Computed values

BiO₂ (space group #15) / r2SCAN+D3(BJ)-ATM / theoretical energy band gap: 1.64 eV; vs experiment: band gap 2.0 eV (powder)
La3YS6 (space group P3m1) / r2SCAN50 / theoretical energy band gap: 5.47 eV
I₃In₂Na (space group #71) / r2SCAN meta-GGA / theoretical energy band gap: 1.86 eV
C₂Hf₃N₂Nb (space group #25) / LDA+SOC / theoretical energy band gap: 0.00 eV